Calculated properties

Q: What does evGW0@PBEsol give for La2TaNbO8 in P2 (+2.25% shear strain between [100] and [010])?
A: The calculated band gap is 5.82 eV.

Task: estimate the DFT-r2SCAN result for ReMoPSb3 in Cm.
Answer: density of states N(E) averaged over approximately EF ± 0.2 eV 0.477 states/eV per atom

Task: estimate the DFT-PBEsol result for SrH4O2Br2 in C2/m (remark: without LO-TO splitting).
Answer: highest optical phonon frequency at Γ 3424 1/cm

Task: estimate the DFT-PBEsol result for ordered W0.5Mo0.5 in Cmm2.
Answer: density of states N(E) averaged over approximately EF ± 0.2 eV 0.562 states/eV per atom

Q: What does r2SCAN+SOC give for Ta2W3Mo2 in R-3m (-2% biaxial strain in the (0001) plane)?
A: The density of states N(E) averaged over approximately EF ± 0.2 eV is 0.332 states/eV per atom.

Task: estimate the optPBE-vdW result for Ga4Al2As3Bi3 in P3m1 (+3.6% shear strain between [11-20] and [0001]).
Answer: strain energy 2.628 meV/atom and shear stress component 0.796 GPa

Q: What does rVV10 give for C46H54Si2 in P-1 (remark: doubtful)?
A: The average electron effective mass is 4.03 m0.

Task: estimate the DFT-PBEsol result for SbPTe2S4 in P1 (on the lattice of AsPTe2S4).
Answer: average nearest-neighbour interatomic distance 2.285 angstrom and average distance from the Sb site to its 3 nearest neighbors 2.496 angstrom

Task: estimate the DFT-HSE06 result for TiW2NiSi4 in Pm (-1.2% uniaxial strain along [010]).
Answer: average volume per atom 13.5 Å³ per atom

Task: estimate the MS-PBEl result for Li3Au8 in C2/m (remark: doubtful: it includes the strain energy of another functional's geometry).
Answer: formation energy per atom -0.38 eV/atom

Task: estimate the DFT-PBEsol result for PbCdF4 in P4/mmm.
Answer: calculated band gap 2.86 eV

Task: estimate the PET-OMat-S (machine-learned potential) result for Sc3Ni2Hg in P4/mmm.
Answer: shear modulus (VRH average) 42.37 GPa, E_VRH 110.4 GPa, elastic tensor component C11 148.4 GPa, elastic tensor component C12 65.04 GPa, elastic tensor component C13 66.41 GPa and elastic tensor component C33 146.1 GPa

Q: What does PBEsol+DMFT give for La2Ir3NiP4 in P-4m2 (+1.2% shear strain between [110] and [001])?
A: The highest long-lived on-site d-electron moment in the paramagnetic (PM) phase is 0.120 Bohr magnetons, the instantaneous d-shell moment (maximum over sites) is 0.996 Bohr magnetons and the quasiparticle mass enhancement is 1.097.

Task: estimate the DFT-PBEsol result for Ir2Sn2SeS in Pc (+2.4% biaxial strain in the (010) plane, other dimensions held).
Answer: average electron effective mass 2.09 m0

Q: What does rSCAN give for IrCoAl2 in P4/mmm?
A: The density of states N(E) averaged over approximately EF ± 0.2 eV is 0.211 states/eV per atom, the mean carrier speed at the Fermi energy is 6.390 10⁵ m/s, the spin polarization P close to the Fermi level is 39.92 % and the maximum site-projected spin moment is 0.619 Bohr magnetons.

Task: estimate the DFT (LDA) result for CS14 in R-3m.
Answer: hole effective mass (harmonic mean over directions) 3.102 m0

Task: estimate the DFT-PBEsol result for Sc4RuCo in P4/mmm.
Answer: a-axis lattice constant 3.148 angstrom, lattice parameter c 11.40 angstrom, ρ_calc 4.991 g/cm^3, average nearest-neighbour interatomic distance 2.687 angstrom, minimum distance from Ru to its nearest neighbors 2.703 angstrom and longest Ru bond length in the first coordination shell 2.703 angstrom

As measured, NbSn0.3333 (alloy, Pm-3n) has a formation enthalpy of -21.59 kJ/mol (298 K, Knudsen effusion mass spectrometry at high temperature).
Task: estimate the AM05 result for cubic niobium-three-tin.
Answer: formation energy per atom -0.23 eV/atom

Task: estimate the DFT-PBEsol result for TaP (tantalum monophosphide) in Cmcm.
Answer: formation energy per atom -0.72 eV/atom

Task: estimate the PET-OMat-S (machine-learned potential) result for MoRh3Pt4 in I4/mmm.
Answer: shear modulus (VRH average) 102.8 GPa, E_VRH 270.5 GPa, elastic tensor component C11 350.3 GPa, elastic tensor component C12 183.2 GPa, elastic tensor component C13 202.5 GPa and elastic tensor component C33 322.4 GPa

Q: What does PBEsol+D3(BJ) give for LuInOSe2 in P4/nmm?
A: The average volume per atom is 19.9 Å³ per atom.

Q: What does DFT-r2SCAN give for WNbO4 in I41md?
A: The average volume per atom is 11.5 Å³ per atom.

Task: estimate the DFT-r2SCAN result for Hf4Cu3 in I4/mmm.
Answer: density of states N(E) averaged over approximately EF ± 0.2 eV 0.559 states/eV per atom

Q: What does DFT-r2SCAN give for Ge2Si2C in Imm2 (-3.6% biaxial strain in the (100) plane, other dimensions held)?
A: The density of states N(E) averaged over approximately EF ± 0.2 eV is 0.047 states/eV per atom, the strain energy is 39.53 meV/atom and the ⟨σ∥⟩ (tension positive) is -11.13 GPa.

Q: What does DFT-r2SCAN give for Ti4CoGa3 in Pmm2?
A: The average volume per atom is 15.3 Å³ per atom.

Q: What does DFT-r2SCAN give for Ba2Pt4GeSb3 in P-4m2 (remark: doubtful)?
A: The density of states N(E) averaged over approximately EF ± 0.2 eV is 0.526 states/eV per atom.

Q: What does DFT-r2SCAN give for Cs4TaNb3N8 in P-4?
A: The hole effective mass (harmonic mean over directions) is 0.643 m0.

Task: estimate the MACE-MPA-0 (machine-learned potential) result for Sc5RhPd4 in P4/mmm (+2% biaxial strain in the (100) plane).
Answer: average volume per atom 18.2 Å³ per atom

Q: What does DFT-HSE06 give for AlB6P7 in R3?
A: The calculated band gap is 1.99 eV.

Task: estimate the PET-OMAD-S (machine-learned potential) result for Sc8C2N2Se3S in C2/m.
Answer: average volume per atom 15.1 Å³ per atom

Q: What does DFT-r2SCAN give for MnIr2 in C2/m (remark: not the ground state; doubtful)?
A: The ρ_calc is 18.71 g/cm^3, the average nearest-neighbour interatomic distance is 2.550 angstrom, the a-axis lattice constant is 9.633 angstrom, the lattice constant b is 2.674 angstrom, the lattice parameter c is 6.238 angstrom and the conventional-cell β is 103.8 deg.

Task: estimate the DFT-HSE06 result for MgTiRh4Zn2 in I-4m2 (remark: doubtful: it includes the strain energy of another functional's geometry).
Answer: configurational energy relative to the ordered P4/mmm structure containing 100% unlike pairs 15.52 meV/atom